Task: estimate the HSE06 result for a cobalt-on-nickel substitution in NiTi2B2 (P4/mbm) (1-in-8 replacement).
Answer: substitution energy 0.21 eV

Q: What does SevenNet-l3i5 (machine-learned potential) give for RhV4 (C2/m)?
A: The bulk modulus is 184 GPa.

Task: estimate the r²SCAN result for ferrous tantalate (C2/m).
Answer: volume 12.3 Å³/atom
Experimentally, FeTa2O6 (P42/mnm) has a volume of 11.58 Å³/atom (diffraction).

Q: What does HSE06 give for a (110)-oriented Al3Pt2Rh surface (P4/mmm) (8.2 Å thick)?
A: The theoretical band gap is 0.00 eV.

Q: What does PBEsol give for PdCa3Ba (I4mm)?
A: The theoretical band gap is 0.00 eV.

Q: What does r²SCAN+D3(BJ) give for a neutral yttrium vacancy (6-fold site) in GaY4N3 (P63/mmc) (48-atom supercell, referenced to the pure elements)?
A: The defect formation energy is 5.04 eV.

Task: estimate the PBEsol result for AlNi3Ru2Si4 (Cmmm).
Answer: density of states within about 0.4 eV of the Fermi level 0.332 states/eV per atom, shear modulus (Hill average) 70.58 GPa, Young's modulus (Hill average) 191.7 GPa, highest zone-centre vibration of the computed cell 373.4 cm⁻¹, Poisson's ratio (Hill average) 0.358 and longitudinal speed of sound in a polycrystal 6.575 km/s

Task: estimate the PBEsol result for an yttrium-on-barium substitution (18-fold site) in Ga5Ba3 (P63/mmc) (1-in-12 replacement).
Answer: density of states within about 0.4 eV of the Fermi level 0.455 states/eV per atom

Task: estimate the rMS-RPBEl result for a (100)-oriented Zn2Ni5As surface (I4/mmm) (9.0 Å thick) (remark: doubtful: it includes the strain energy of another functional's geometry).
Answer: surface energy 1.73 J/m2

Task: estimate the r²SCAN+D3(BJ)+SOC result for a (11-20)-oriented Sc2YN surface (R-3m) (9.7 Å thick) (remark: doubtful: it includes the strain energy of another functional's geometry).
Answer: surface energy 1.48 J/m2

Q: What does PBEsol give for a europium-on-barium substitution in AlAu6MgBa2 (R-3m) (1-in-6 replacement)?
A: The substitution energy is 0.43 eV.

Task: estimate the HSE06 result for the (100) surface of Y2Se2Te (Immm) (8.4 Å film).
Answer: electron affinity 3.16 eV

Q: What does HSE06 give for a neutral Nb vacancy in HfTa4Nb2C7 (P-1) (28-atom cell, from the pure elements) (remark: doubtful: it includes the strain energy of another functional's geometry)?
A: The defect formation energy is 4.96 eV.

Task: estimate the HSE06+D3 result for GaAl5In2Te3SeS4 (Cm).
Answer: theoretical band gap 1.20 eV

Task: estimate the r²SCAN result for Ga2InBNP3 (P1).
Answer: mean electron mass 0.26 m_e

Task: estimate the r²SCAN result for a platinum-on-nickel substitution in Cu3Au-type Ni3Mn (1-in-24 replacement).
Answer: lattice constant a 3.567 Å, mean distance from the doped site to its 12 nearest neighbours 2.568 Å and change in volume per atom 1.631 %

Task: estimate the r²SCAN result for a lutetium-on-lanthanum substitution (8-fold site) in Sn4Pd2La3 (C2/m) (1-in-12 replacement).
Answer: lattice constant a 11.66 Å, lattice constant b 4.688 Å, lattice constant c 8.984 Å, mean distance from the doped site to its 8 nearest neighbours 3.356 Å and change in volume per atom -0.948 %

Task: estimate the PBEsol result for a nanosheet of Sn4ZrS10.
Answer: theoretical widest gap near the Fermi level 0.840 eV and theoretical gap between filled and empty levels 0.840 eV

Q: What does AM05 give for a nickel-on-aluminum substitution in Al2Ru3Mo (P4/mmm) (1-in-8 replacement)?
A: The density of states within about 0.4 eV of the Fermi level is 0.748 states/eV per atom.

Task: estimate the HSE06 result for the (001) surface of ZrGe (Pnma) (5.4 Å film).
Answer: theoretical band gap 0.00 eV
When bulk ZrGe (Pnma) is measured, the band gap is 0 eV (metallic, no gap).

Task: estimate the LDA result for a (11-20)-oriented CuNi2Ru surface (P-6m2) (7.7 Å thick) (remark: doubtful: it includes the strain energy of another functional's geometry).
Answer: surface energy 2.81 J/m2

Task: estimate the PBEsol result for a neutral germanium vacancy (site 6 of 6) in SnSi2Ge3 (Pmm2) (24-atom supercell, referenced to the pure elements).
Answer: defect formation energy 2.27 eV

Q: What does r²SCAN give for HfSc3O6 (P21/m)?
A: The density of states within about 0.4 eV of the Fermi level is 0.154 states/eV per atom, the shear modulus (Hill average) is 94.58 GPa, the Young's modulus (Hill average) is 245.7 GPa, the Poisson's ratio (Hill average) is 0.299, the longitudinal speed of sound in a polycrystal is 7.299 km/s and the transverse speed of sound in a polycrystal is 3.910 km/s.

Task: estimate the HSE12+SOC result for a (010)-oriented NbLi2O3 surface (C2/m) (8.8 Å thick).
Answer: electron affinity 2.18 eV